Simulation summary

Crystal & Space group & Case & Method & Result & experiment \\
\hline
2H-zinc sulfide & - & +0.75% uniaxial strain along [1-100] & PET-OMat-S (machine-learned potential) & average κL at 300 K 31.25 W m⁻¹ K⁻¹; 300 K lattice thermal conductivity (LTC) transverse to the c axis 31.36 W m⁻¹ K⁻¹; κph ∥ c at 300 K 31.05 W m⁻¹ K⁻¹; isotopically pure lattice thermal conductivity κ_pure at 300 K, averaged over x, y and z 34.12 W m⁻¹ K⁻¹ & ZnS (cubic, F-43m): thermal conductivity 27 W/(m K) (single crystal, undoped); unstrained ZnS (phase not stated): thermal conductivity 0.27 W/(cm K) (300 K, pulse method); unstrained ZnS (wurtzite, P63mc): thermal conductivity 27 W/(m K) (in the basal plane) \\
Al4S4IClBr2 & P1 & - & rVV10 & bulk modulus B 17 GPa & - \\
ordered Al0.25Ga0.75Se & C2 & - & DFT-r2SCAN & calculated minimum vertical band gap 1.464 eV & - \\
orthorhombic tridymite (silica) & C2221 & -1% uniaxial strain along [001] & DFT-r2SCAN & cell volume per atom 14.7 Å³/atom & unstrained SiO2 (C2221): volume 15.08 Å³/atom (diffraction) \\
Ta-Ti-Mo compound TaTi3Mo4 & Pmmm & - & AM05 & near-Fermi-level density of states (DOS, window half-width ≈ 0.2 eV) 1.510 states/eV per atom & - \\
Hf2Mo2CN3 & P4/mmm & - & r2SCAN-L & near-Fermi-level density of states (DOS, window half-width ≈ 0.2 eV) 0.568 states/eV per atom & - \\
niobium silicide (NbSi) & Pnma & - & TPSS & near-Fermi-level density of states (DOS, window half-width ≈ 0.2 eV) 0.549 states/eV per atom & - \\
Mo-W compound Mo2W5 & R-3m & - & DFT-PBEsol & near-Fermi-level density of states (DOS, window half-width ≈ 0.2 eV) 0.491 states/eV per atom; Voigt–Reuss–Hill shear modulus 149.6 GPa; isotropic Young's modulus in the Voigt–Reuss–Hill (VRH) scheme 386.8 GPa; elastic stiffness coefficient c11 505.1 GPa; elastic stiffness coefficient c12 207.3 GPa; elastic stiffness coefficient c13 221.0 GPa & - \\